Relaxed structures from a DFT study of interstitial Pd in MoS2 (R3m)

They can include metastable forms and reference structures, such as a clean host or a free molecule. Learned potentials proposed many of the starting structures, and made any amorphous part.

A periodic cell (Mo16PdS32, charge +2), relaxed in r2SCAN+rVV10:
49
Lattice="6.3508 -3.6667 -6.1949 0 7.3333 -6.1949 6.3508 3.6667 6.1949" pbc="T T T"
Pd 7.938 4.495 -9.097
S 4.739 0.928 -7.713
S 7.937 0.955 -7.737
S 6.236 3.629 -7.677
S 3.155 3.675 -7.667
S 1.588 6.387 -7.718
S 4.753 6.39 -7.736
Mo 9.537 1.817 -6.154
Mo 6.328 7.318 -6.195
Mo 9.553 7.318 -6.193
Mo 3.176 1.827 -6.128
Mo 6.342 1.816 -6.15
Mo 1.589 4.576 -6.103
Mo 4.741 4.6 -6.112
Mo 7.939 4.561 -6.145
Mo 11.138 4.602 -6.115
S 6.373 -1.797 -4.683
S 4.763 0.889 -4.603
S 7.941 0.886 -4.626
S 3.177 3.662 -4.562
S 6.358 3.66 -4.593
S 9.521 3.66 -4.596
S 7.939 6.415 -4.641
S 1.592 6.509 -4.635
S 4.756 6.459 -4.6
S 11.124 6.458 -4.599
S 3.196 1.841 -1.579
S 6.361 1.824 -1.554
S 9.52 1.824 -1.551
S 12.682 1.841 -1.575
S 7.94 -0.895 -1.542
S 4.788 4.597 -1.522
S 7.941 4.604 -1.5
S 3.286 7.299 -1.484
S 6.372 7.343 -1.474
S 4.776 10.06 -1.541
Mo 1.59 2.763 -0.054
Mo 3.185 0.013 -0.019
Mo 7.94 2.737 0.011
Mo 4.793 2.752 -0.01
Mo 11.088 2.751 -0.004
Mo 6.353 5.494 0.064
S 3.162 1.872 1.507
S 6.352 1.825 1.555
S 9.526 1.824 1.558
S 4.764 4.556 1.587
S 7.938 4.555 1.596
S 6.35 7.328 1.63
Mo 6.346 3.679 6.178

A periodic cell (Mo16PdS32, charge +2, atomic moments summing to 1.8 μB), relaxed in r2SCAN+rVV10:
49
Lattice="6.3508 -3.6667 -6.1949 0 7.3333 -6.1949 6.3508 3.6667 6.1949" pbc="T T T"
Pd 7.935 4.564 -9.142
S 4.757 0.896 -7.707
S 3.175 3.636 -7.712
S 6.297 3.614 -7.68
S 4.779 6.39 -7.735
S 11.099 6.389 -7.736
Mo 3.181 7.303 -6.223
Mo 3.18 1.812 -6.146
Mo 6.364 1.787 -6.148
Mo 9.517 1.787 -6.147
Mo 4.752 4.579 -6.149
Mo 7.941 4.566 -6.123
Mo 11.129 4.577 -6.149
Mo 6.33 7.32 -6.149
Mo 9.551 7.32 -6.149
S 6.377 -1.874 -4.664
S 1.589 6.409 -4.671
S 4.765 0.892 -4.597
S 7.939 0.863 -4.6
S 3.174 3.648 -4.599
S 6.349 3.645 -4.598
S 9.531 3.645 -4.598
S 4.737 6.409 -4.603
S 7.94 6.406 -4.595
S 11.143 6.41 -4.603
S 3.198 1.823 -1.555
S 12.68 1.823 -1.555
S 7.939 10.032 -1.561
S 7.939 -0.859 -1.481
S 6.355 1.823 -1.513
S 9.523 1.822 -1.513
S 1.589 4.572 -1.539
S 4.771 4.563 -1.511
S 7.939 4.564 -1.503
S 3.233 7.279 -1.487
S 6.353 7.303 -1.516
Mo 1.589 2.729 -0.025
Mo 4.782 2.736 0.032
Mo 7.94 2.729 0.048
Mo 11.098 2.736 0.031
Mo 6.351 5.478 0.05
Mo 7.94 8.205 0.026
Mo 6.348 10.969 -0.029
S 3.15 1.792 1.532
S 6.348 1.818 1.599
S 9.531 1.818 1.599
S 4.764 4.558 1.598
S 7.94 4.562 1.604
S 6.355 7.315 1.596

A periodic cell (Mo16PdS32), relaxed in r2SCAN+rVV10 with forces of up to 0.28 eV/Å left:
49
Lattice="6.3508 -3.6667 -6.1949 0 7.3333 -6.1949 6.3508 3.6667 6.1949" pbc="T T T"
Mo 6.378 3.682 -12.304
S 6.361 3.676 -7.775
S 11.114 6.413 -7.54
Mo 7.911 -0.903 -6.237
Mo 6.345 1.835 -6.232
Mo 9.501 1.848 -6.238
Mo 4.762 4.585 -6.229
Mo 7.94 4.584 -6.198
Mo 3.172 7.307 -6.236
Mo 6.352 7.307 -6.237
Mo 11.113 4.548 -6.111
Mo 9.497 7.349 -6.111
S 4.762 0.933 -4.667
S 7.929 0.921 -4.678
S 3.189 3.659 -4.668
S 6.335 3.659 -4.668
S 4.763 6.414 -4.675
S 6.352 -1.783 -4.616
S 9.483 3.633 -4.62
S 1.633 6.396 -4.618
S 7.892 6.396 -4.62
S 11.112 6.413 -4.559
S 4.761 -0.925 -1.601
S 3.183 1.84 -1.568
S 6.339 1.84 -1.569
S 1.574 4.589 -1.602
S 4.762 4.57 -1.57
S 7.95 4.589 -1.603
S 11.113 4.566 -1.582
S 9.513 7.344 -1.58
S 7.981 -0.911 -1.546
S 9.541 1.793 -1.548
S 3.2 7.364 -1.546
S 6.324 7.365 -1.546
Mo 4.762 2.749 -0.004
Mo 11.113 2.747 -0.004
Mo 7.964 2.763 -0.044
Mo 6.374 5.514 -0.044
Mo 9.529 5.502 -0.038
Mo 7.935 8.251 -0.003
S 3.048 1.768 1.527
S 6.475 1.768 1.526
S 7.946 4.587 1.516
S 4.762 4.717 1.524
S 9.523 1.883 1.577
S 6.392 7.299 1.575
Pd 4.767 2.738 2.675
S 6.334 5.459 4.648
S 7.894 2.756 4.65

A periodic cell (Mo16PdS32, charge +1, atomic moments summing to 0.9 μB), relaxed in r2SCAN+rVV10 with forces of up to 0.30 eV/Å left:
49
Lattice="6.3508 -3.6667 -6.1949 0 7.3333 -6.1949 6.3508 3.6667 6.1949" pbc="T T T"
Mo 6.38 3.682 -12.313
S 6.361 3.674 -7.773
S 11.114 6.412 -7.533
Mo 7.909 -0.907 -6.231
Mo 6.346 1.834 -6.227
Mo 9.503 1.85 -6.23
Mo 4.762 4.582 -6.228
Mo 7.939 4.583 -6.198
Mo 3.171 7.303 -6.231
Mo 6.354 7.303 -6.232
Mo 11.113 4.547 -6.118
Mo 9.496 7.349 -6.118
S 4.762 0.933 -4.665
S 7.93 0.924 -4.676
S 3.187 3.661 -4.664
S 6.337 3.661 -4.665
S 4.763 6.408 -4.676
S 6.347 -1.786 -4.618
S 9.487 3.645 -4.618
S 1.624 6.396 -4.619
S 7.901 6.396 -4.62
S 11.113 6.415 -4.566
S 4.762 -0.927 -1.598
S 3.174 1.832 -1.57
S 6.35 1.831 -1.57
S 1.576 4.589 -1.596
S 4.762 4.581 -1.57
S 7.948 4.589 -1.596
S 11.113 4.57 -1.577
S 9.514 7.341 -1.578
S 7.975 -0.916 -1.548
S 9.541 1.8 -1.547
S 3.195 7.361 -1.547
S 6.329 7.361 -1.547
Mo 4.761 2.746 -0.012
Mo 11.113 2.747 -0.002
Mo 7.965 2.759 -0.037
Mo 6.372 5.516 -0.036
Mo 9.528 5.501 -0.032
Mo 7.936 8.249 -0.003
S 3.066 1.777 1.503
S 6.457 1.777 1.503
S 7.946 4.59 1.518
S 4.762 4.703 1.504
S 9.528 1.88 1.576
S 6.388 7.312 1.577
Pd 4.763 2.745 2.69
S 7.901 2.75 4.648
S 6.334 5.467 4.649

A periodic cell (Mo16PdS32), relaxed in r2SCAN+rVV10 with forces of up to 0.20 eV/Å left:
49
Lattice="6.3508 -3.6667 -6.1949 0 7.3333 -6.1949 6.3508 3.6667 6.1949" pbc="T T T"
Pd 7.936 4.55 -8.994
S 7.939 0.919 -7.725
S 6.243 3.588 -7.721
S 4.782 6.385 -7.721
S 11.098 6.386 -7.722
Mo 4.755 -0.934 -6.167
Mo 1.589 4.552 -6.169
Mo 7.94 4.562 -6.187
Mo 3.177 7.311 -6.209
Mo 3.173 1.808 -6.146
Mo 6.34 1.794 -6.15
Mo 4.739 4.562 -6.148
Mo 6.339 7.331 -6.145
Mo 9.541 7.331 -6.146
S 6.377 -1.865 -4.65
S 4.762 0.886 -4.592
S 7.94 0.87 -4.615
S 3.165 3.647 -4.591
S 6.364 3.653 -4.624
S 9.516 3.653 -4.625
S 1.589 6.422 -4.646
S 4.737 6.408 -4.608
S 7.94 6.378 -4.622
S 11.143 6.408 -4.609
S 3.195 1.821 -1.555
S 12.685 1.821 -1.554
S 7.94 10.043 -1.554
S 7.94 -0.82 -1.526
S 6.361 1.821 -1.517
S 9.52 1.822 -1.516
S 4.78 4.561 -1.518
S 7.94 4.557 -1.503
S 11.099 4.56 -1.517
S 3.284 7.256 -1.527
S 6.363 7.299 -1.518
S 9.517 7.299 -1.518
Mo 1.589 2.734 -0.02
Mo 4.774 2.733 0.026
Mo 3.188 5.461 0.044
Mo 6.356 5.475 0.048
Mo 4.789 8.229 0.046
Mo 6.352 10.978 -0.015
Mo 7.94 2.727 0.052
S 3.153 1.803 1.545
S 6.343 1.819 1.605
S 9.537 1.818 1.605
S 4.767 4.553 1.602
S 7.94 4.56 1.608
S 6.363 7.314 1.603

A periodic cell (Mo32PdS64), relaxed in r2SCAN+rVV10:
97
Lattice="-12.7017 0 0 -6.3508 -11 0 -6.3508 -3.6667 12.3898" pbc="T T T"
Mo -14.29 -8.253 0.032
Mo -17.466 -8.248 0.05
Mo -11.114 -8.249 0.049
Mo -15.881 -5.504 0.05
Mo -12.698 -5.505 0.05
Mo -9.526 -5.503 0.032
Mo -6.351 -5.503 0.032
Mo -7.939 -2.753 0.033
Mo -19.024 -10.986 0.143
Mo -15.873 -11.006 0.052
Mo -12.705 -11.007 0.051
Mo -9.555 -10.986 0.143
Mo -7.939 -8.252 0.068
Mo -14.29 -2.785 0.143
Mo -11.114 -2.754 0.07
Mo -4.763 -2.753 0.07
S -15.868 -9.164 1.592
S -12.711 -9.165 1.592
S -9.539 -9.127 1.644
S -6.338 -9.127 1.644
S -14.29 -6.431 1.591
S -11.108 -6.417 1.594
S -7.939 -6.405 1.593
S -4.769 -6.417 1.595
S -12.673 -3.702 1.645
S -9.513 -3.679 1.594
S -6.364 -3.678 1.595
S -3.204 -3.702 1.645
S -11.072 -0.93 1.646
S -7.938 -0.927 1.597
S -4.805 -0.929 1.646
S -1.588 -0.919 1.694
S -19.053 -11.001 4.604
S -15.876 -10.988 4.592
S -12.703 -10.988 4.591
S -9.526 -11 4.603
S -17.452 -8.258 4.591
S -14.289 -8.252 4.606
S -11.127 -8.258 4.591
S -7.939 -8.266 4.586
S -15.865 -5.51 4.589
S -12.713 -5.51 4.59
S -9.51 -5.492 4.613
S -6.366 -5.492 4.612
S -14.288 -2.75 4.603
S -7.938 -2.77 4.613
S -11.127 -2.744 4.587
S -4.748 -2.742 4.586
Mo -9.534 -7.359 6.131
Mo -6.345 -7.358 6.13
Mo -14.29 -4.585 6.15
Mo -11.139 -4.578 6.131
Mo -4.738 -4.577 6.13
Mo -9.545 -1.818 6.131
Mo -6.332 -1.817 6.131
Mo -17.464 -10.083 6.152
Mo -14.29 -10.083 6.157
Mo -11.116 -10.084 6.152
Mo -7.939 -10.088 6.155
Mo -15.876 -7.335 6.156
Mo -12.705 -7.335 6.156
Mo -7.939 -4.585 6.18
Mo -12.705 -1.832 6.155
Mo -3.171 -1.831 6.155
S -19.054 -11.001 7.714
S -15.885 -10.997 7.708
S -12.693 -10.995 7.708
S -9.526 -11.001 7.714
S -17.464 -8.26 7.707
S -14.29 -8.251 7.715
S -11.117 -8.262 7.708
S -7.939 -8.249 7.699
S -9.651 -5.573 7.709
S -6.225 -5.571 7.708
S -15.867 -5.497 7.707
S -12.713 -5.497 7.707
S -11.113 -2.753 7.699
S -4.763 -2.752 7.698
S -14.289 -2.75 7.714
S -7.936 -2.612 7.708
Pd -7.938 -4.591 8.895
S -15.875 -12.862 10.921
S -12.703 -12.862 10.921
S -22.234 -12.841 10.877
S -19.046 -12.842 10.876
S -20.64 -10.08 10.875
S -17.469 -10.089 10.871
S -14.289 -10.103 10.874
S -11.109 -10.088 10.871
S -19.073 -7.321 10.922
S -15.891 -7.328 10.875
S -12.686 -7.328 10.875
S -9.504 -7.321 10.921
S -17.487 -4.576 10.922
S -14.289 -4.583 10.873
S -11.091 -4.576 10.921
S -7.938 -4.585 11.089

A periodic cell (Mo32PdS64, charge +1, atomic moments summing to 0.9 μB), relaxed in r2SCAN+rVV10:
97
Lattice="-12.7017 0 0 -6.3508 -11 0 -6.3508 -3.6667 12.3898" pbc="T T T"
Mo -15.873 -11.004 0.041
Mo -12.706 -11.004 0.041
Mo -14.29 -8.251 0.025
Mo -17.466 -8.245 0.041
Mo -11.114 -8.246 0.041
Mo -15.882 -5.503 0.043
Mo -12.698 -5.503 0.043
Mo -9.526 -5.501 0.026
Mo -6.351 -5.501 0.026
Mo -7.939 -2.751 0.026
Mo -19.021 -10.983 0.129
Mo -9.558 -10.983 0.128
Mo -7.939 -8.25 0.059
Mo -14.29 -2.787 0.13
Mo -11.113 -2.752 0.061
Mo -4.764 -2.751 0.061
S -15.868 -9.163 1.583
S -12.71 -9.163 1.583
S -9.539 -9.128 1.633
S -6.338 -9.128 1.632
S -14.289 -6.429 1.584
S -11.108 -6.416 1.587
S -7.938 -6.404 1.586
S -4.768 -6.416 1.588
S -12.672 -3.7 1.635
S -9.512 -3.676 1.587
S -6.363 -3.675 1.587
S -3.203 -3.7 1.635
S -11.072 -0.927 1.633
S -7.938 -0.924 1.587
S -4.804 -0.926 1.634
S -1.587 -0.917 1.679
S -19.053 -10.999 4.607
S -15.876 -10.982 4.597
S -12.703 -10.982 4.596
S -9.525 -10.998 4.607
S -17.45 -8.256 4.595
S -11.129 -8.256 4.596
S -7.939 -8.263 4.59
S -14.289 -8.249 4.608
S -15.864 -5.508 4.595
S -12.715 -5.508 4.597
S -9.519 -5.494 4.61
S -6.359 -5.493 4.608
S -7.939 -2.756 4.611
S -14.288 -2.747 4.606
S -11.127 -2.74 4.591
S -4.75 -2.739 4.59
Mo -15.893 -12.812 6.136
Mo -12.687 -12.812 6.136
Mo -9.537 -7.355 6.135
Mo -6.341 -7.355 6.133
Mo -11.14 -4.579 6.136
Mo -4.739 -4.579 6.133
Mo -17.464 -10.081 6.153
Mo -14.29 -10.078 6.16
Mo -11.116 -10.081 6.154
Mo -7.939 -10.084 6.156
Mo -15.874 -7.334 6.158
Mo -12.707 -7.334 6.16
Mo -14.29 -4.583 6.152
Mo -7.939 -4.582 6.172
Mo -12.705 -1.83 6.158
Mo -3.173 -1.83 6.157
S -19.053 -10.999 7.713
S -15.885 -10.99 7.709
S -12.692 -10.989 7.709
S -9.525 -10.999 7.713
S -17.46 -8.261 7.707
S -11.118 -8.262 7.708
S -14.29 -8.249 7.719
S -7.938 -8.246 7.696
S -9.637 -5.564 7.691
S -6.237 -5.564 7.689
S -15.863 -5.496 7.707
S -12.715 -5.496 7.708
S -11.113 -2.75 7.699
S -4.764 -2.751 7.697
S -14.289 -2.748 7.713
S -7.937 -2.62 7.693
Pd -7.936 -4.586 8.899
S -15.876 -12.854 10.911
S -12.702 -12.855 10.911
S -22.233 -12.837 10.87
S -19.046 -12.838 10.869
S -20.64 -10.077 10.87
S -17.468 -10.085 10.867
S -14.289 -10.098 10.869
S -11.11 -10.084 10.867
S -19.07 -7.322 10.913
S -15.89 -7.327 10.87
S -12.688 -7.327 10.87
S -9.507 -7.322 10.913
S -17.482 -4.575 10.912
S -14.289 -4.581 10.866
S -11.096 -4.575 10.912
S -7.938 -4.583 11.091

A periodic cell (Mo16PdS32, charge +1, net moment 1 μB), relaxed in HSE06 with forces of up to 0.14 eV/Å left:
49
Lattice="6.3508 -3.6667 -6.1949 0 7.3333 -6.1949 6.3508 3.6667 6.1949" pbc="T T T"
Mo 6.38 3.682 -12.314
S 6.361 3.675 -7.752
S 9.543 3.695 -7.723
S 7.973 6.417 -7.724
S 11.113 6.415 -7.511
Mo 7.907 -0.909 -6.232
Mo 6.348 1.833 -6.225
Mo 9.503 1.853 -6.23
Mo 4.763 4.582 -6.225
Mo 7.94 4.583 -6.195
Mo 3.169 7.302 -6.231
Mo 6.356 7.302 -6.231
Mo 11.113 4.548 -6.119
Mo 9.496 7.348 -6.12
S 4.762 0.931 -4.682
S 7.93 0.921 -4.694
S 3.187 3.66 -4.682
S 6.338 3.66 -4.682
S 4.762 6.408 -4.693
S 6.348 -1.789 -4.637
S 9.488 3.644 -4.637
S 1.624 6.396 -4.638
S 7.901 6.397 -4.638
S 11.113 6.415 -4.584
S 4.762 -0.927 -1.578
S 3.171 1.831 -1.554
S 6.352 1.831 -1.555
S 1.575 4.59 -1.577
S 4.761 4.586 -1.553
S 7.948 4.59 -1.577
S 11.113 4.571 -1.557
S 9.514 7.341 -1.557
S 9.542 1.803 -1.529
S 12.684 1.803 -1.529
S 6.331 7.362 -1.528
S 7.901 10.084 -1.528
Mo 4.762 2.746 -0.013
Mo 11.113 2.746 -0.001
Mo 7.968 2.757 -0.037
Mo 6.373 5.519 -0.035
Mo 9.528 5.499 -0.03
Mo 7.936 8.25 -0.001
S 3.072 1.778 1.473
S 6.452 1.778 1.473
S 7.945 4.588 1.501
S 4.762 4.697 1.475
S 9.527 1.878 1.557
S 6.387 7.311 1.558
Pd 4.762 2.746 2.703

A periodic cell (Mo16PdS32), relaxed in HSE06 with forces of up to 0.16 eV/Å left:
49
Lattice="6.3508 -3.6667 -6.1949 0 7.3333 -6.1949 6.3508 3.6667 6.1949" pbc="T T T"
Mo 6.379 3.682 -12.304
S 6.361 3.677 -7.756
S 9.551 3.698 -7.722
S 7.98 6.423 -7.722
S 11.114 6.414 -7.521
Mo 7.911 -0.904 -6.237
Mo 6.346 1.835 -6.232
Mo 9.501 1.847 -6.238
Mo 4.762 4.585 -6.229
Mo 7.94 4.584 -6.198
Mo 3.173 7.306 -6.236
Mo 6.352 7.306 -6.237
Mo 11.113 4.547 -6.111
Mo 9.498 7.348 -6.111
S 4.762 0.933 -4.686
S 7.93 0.921 -4.697
S 3.189 3.659 -4.687
S 6.335 3.659 -4.687
S 4.763 6.414 -4.694
S 6.352 -1.783 -4.636
S 9.483 3.633 -4.639
S 1.633 6.396 -4.637
S 7.892 6.396 -4.639
S 11.112 6.413 -4.579
S 4.761 -0.924 -1.582
S 1.574 4.59 -1.583
S 4.761 4.571 -1.551
S 7.949 4.59 -1.584
S 11.112 4.567 -1.563
S 9.513 7.344 -1.561
S 3.183 1.841 -1.549
S 6.339 1.84 -1.55
S 9.541 1.794 -1.529
S 12.685 1.793 -1.528
S 6.323 7.365 -1.527
S 7.893 10.09 -1.525
Mo 4.762 2.748 -0.004
Mo 11.113 2.746 -0.004
Mo 7.964 2.762 -0.044
Mo 6.374 5.513 -0.044
Mo 9.53 5.501 -0.038
Mo 7.935 8.25 -0.003
S 3.048 1.768 1.508
S 6.475 1.768 1.507
S 7.946 4.587 1.496
S 4.762 4.717 1.505
S 9.523 1.883 1.558
S 6.392 7.299 1.556
Pd 4.767 2.738 2.675

A periodic cell (Mo16PdS32, charge +2, net moment 2 μB), relaxed in HSE06 with forces of up to 0.16 eV/Å left:
49
Lattice="6.3508 -3.6667 -6.1949 0 7.3333 -6.1949 6.3508 3.6667 6.1949" pbc="T T T"
Pd 7.936 4.565 -9.159
S 4.756 0.894 -7.688
S 7.94 0.906 -7.714
S 3.174 3.636 -7.69
S 6.306 3.62 -7.66
S 4.777 6.389 -7.717
S 11.102 6.389 -7.717
S 7.939 6.46 -7.659
Mo 4.749 -0.932 -6.16
Mo 6.362 1.79 -6.151
Mo 9.519 1.79 -6.151
Mo 1.589 4.542 -6.162
Mo 3.182 7.304 -6.22
Mo 6.329 7.318 -6.153
Mo 9.551 7.318 -6.153
Mo 3.181 1.813 -6.145
Mo 4.751 4.578 -6.15
Mo 7.94 4.565 -6.123
Mo 11.129 4.577 -6.15
S 6.38 -1.873 -4.682
S 1.589 6.415 -4.686
S 4.765 0.89 -4.616
S 7.94 0.864 -4.623
S 3.173 3.647 -4.616
S 6.347 3.643 -4.615
S 9.533 3.643 -4.615
S 4.737 6.41 -4.624
S 7.94 6.407 -4.614
S 11.143 6.411 -4.624
S 3.199 1.823 -1.536
S 6.355 1.822 -1.495
S 9.524 1.822 -1.495
S 12.68 1.824 -1.536
S 4.772 4.561 -1.492
S 7.939 4.564 -1.483
S 3.224 7.285 -1.467
S 6.354 7.303 -1.495
S 7.94 10.031 -1.54
Mo 1.589 2.732 -0.023
Mo 4.78 2.734 0.035
Mo 7.94 2.726 0.047
Mo 6.347 10.97 -0.026
Mo 6.348 5.479 0.05
S 3.148 1.794 1.514
S 6.349 1.817 1.58
S 9.531 1.817 1.579
S 4.764 4.557 1.58
S 7.94 4.561 1.584
S 6.356 7.314 1.579

A periodic cell (Mo16PdS32, charge +1, net moment 1 μB), relaxed in DD-RSH-CAM with forces of up to 0.20 eV/Å left:
49
Lattice="6.3508 -3.6667 -6.1949 0 7.3333 -6.1949 6.3508 3.6667 6.1949" pbc="T T T"
Mo 6.381 3.682 -12.313
S 6.36 3.675 -7.752
S 9.543 3.695 -7.723
S 7.973 6.417 -7.723
S 11.113 6.415 -7.503
Mo 7.908 -0.909 -6.232
Mo 6.348 1.833 -6.226
Mo 9.503 1.853 -6.231
Mo 4.763 4.582 -6.226
Mo 7.939 4.583 -6.195
Mo 3.17 7.302 -6.232
Mo 6.356 7.302 -6.232
Mo 11.113 4.547 -6.118
Mo 9.495 7.349 -6.118
S 4.762 0.932 -4.683
S 7.93 0.922 -4.696
S 3.187 3.66 -4.682
S 6.337 3.66 -4.682
S 4.762 6.408 -4.695
S 6.348 -1.788 -4.637
S 9.488 3.644 -4.637
S 1.624 6.396 -4.638
S 7.9 6.396 -4.638
S 11.113 6.415 -4.582
S 4.762 -0.927 -1.579
S 3.171 1.831 -1.555
S 6.352 1.831 -1.555
S 1.575 4.59 -1.578
S 4.761 4.586 -1.554
S 7.948 4.59 -1.578
S 11.112 4.571 -1.557
S 9.514 7.341 -1.557
S 9.542 1.803 -1.529
S 12.684 1.803 -1.528
S 6.331 7.362 -1.528
S 7.902 10.084 -1.528
Mo 4.762 2.746 -0.014
Mo 11.113 2.747 -0.001
Mo 7.968 2.757 -0.038
Mo 6.373 5.519 -0.036
Mo 9.528 5.499 -0.031
Mo 7.937 8.249 -0.001
S 3.071 1.778 1.47
S 6.453 1.778 1.47
S 7.945 4.588 1.499
S 4.762 4.699 1.472
S 9.527 1.879 1.557
S 6.388 7.31 1.558
Pd 4.763 2.746 2.709

A periodic cell (Mo16PdS32), relaxed in DD-RSH-CAM with forces of up to 0.22 eV/Å left:
49
Lattice="6.3508 -3.6667 -6.1949 0 7.3333 -6.1949 6.3508 3.6667 6.1949" pbc="T T T"
Mo 6.379 3.682 -12.304
S 6.361 3.677 -7.756
S 9.551 3.698 -7.721
S 7.98 6.423 -7.722
S 11.114 6.414 -7.521
Mo 7.911 -0.904 -6.237
Mo 6.346 1.835 -6.232
Mo 9.501 1.847 -6.238
Mo 4.762 4.585 -6.229
Mo 7.94 4.584 -6.198
Mo 3.173 7.306 -6.236
Mo 6.352 7.306 -6.237
Mo 11.113 4.547 -6.111
Mo 9.498 7.348 -6.111
S 4.762 0.933 -4.687
S 7.93 0.921 -4.698
S 3.189 3.659 -4.688
S 6.335 3.659 -4.688
S 4.763 6.414 -4.695
S 6.352 -1.783 -4.636
S 9.483 3.633 -4.64
S 1.633 6.396 -4.638
S 7.892 6.396 -4.639
S 11.112 6.413 -4.579
S 4.761 -0.924 -1.582
S 1.574 4.59 -1.583
S 4.761 4.571 -1.551
S 7.949 4.59 -1.584
S 11.112 4.567 -1.562
S 9.512 7.344 -1.561
S 3.183 1.841 -1.548
S 6.339 1.84 -1.549
S 9.541 1.794 -1.528
S 12.685 1.793 -1.527
S 6.323 7.365 -1.526
S 7.893 10.09 -1.525
Mo 4.762 2.748 -0.004
Mo 11.113 2.746 -0.004
Mo 7.964 2.762 -0.044
Mo 6.374 5.513 -0.044
Mo 9.53 5.501 -0.038
Mo 7.935 8.25 -0.003
S 3.048 1.768 1.508
S 6.475 1.768 1.507
S 7.946 4.587 1.496
S 4.762 4.717 1.504
S 9.523 1.883 1.557
S 6.392 7.299 1.555
Pd 4.767 2.738 2.675

A periodic cell (Mo16PdS32, charge +2, net moment 2 μB), relaxed in DD-RSH-CAM with forces of up to 0.19 eV/Å left:
49
Lattice="6.3508 -3.6667 -6.1949 0 7.3333 -6.1949 6.3508 3.6667 6.1949" pbc="T T T"
Pd 7.936 4.565 -9.163
S 4.756 0.895 -7.688
S 7.94 0.907 -7.714
S 3.174 3.636 -7.691
S 6.305 3.62 -7.654
S 4.777 6.389 -7.716
S 11.102 6.388 -7.717
S 7.939 6.46 -7.654
Mo 3.182 7.304 -6.223
Mo 6.328 7.319 -6.152
Mo 9.552 7.319 -6.152
Mo 3.181 1.812 -6.145
Mo 6.361 1.788 -6.149
Mo 9.52 1.788 -6.149
Mo 4.749 4.578 -6.148
Mo 7.941 4.565 -6.118
Mo 11.131 4.578 -6.148
S 6.377 -1.871 -4.688
S 1.589 6.413 -4.691
S 4.764 0.889 -4.616
S 7.94 0.863 -4.623
S 3.172 3.646 -4.615
S 6.346 3.643 -4.613
S 9.534 3.642 -4.613
S 4.736 6.411 -4.624
S 7.94 6.409 -4.613
S 11.144 6.411 -4.624
S 3.199 1.824 -1.538
S 6.355 1.822 -1.496
S 9.523 1.821 -1.496
S 12.68 1.824 -1.538
S 4.772 4.562 -1.493
S 7.939 4.564 -1.483
S 3.225 7.285 -1.46
S 6.354 7.302 -1.495
S 7.94 10.031 -1.541
Mo 1.589 2.733 -0.025
Mo 4.781 2.735 0.033
Mo 7.94 2.726 0.047
Mo 11.098 2.735 0.032
Mo 7.94 8.207 0.032
Mo 6.347 10.97 -0.028
Mo 6.349 5.479 0.051
S 3.151 1.795 1.508
S 6.349 1.817 1.579
S 9.531 1.817 1.579
S 4.765 4.556 1.58
S 7.94 4.561 1.584
S 6.356 7.313 1.58
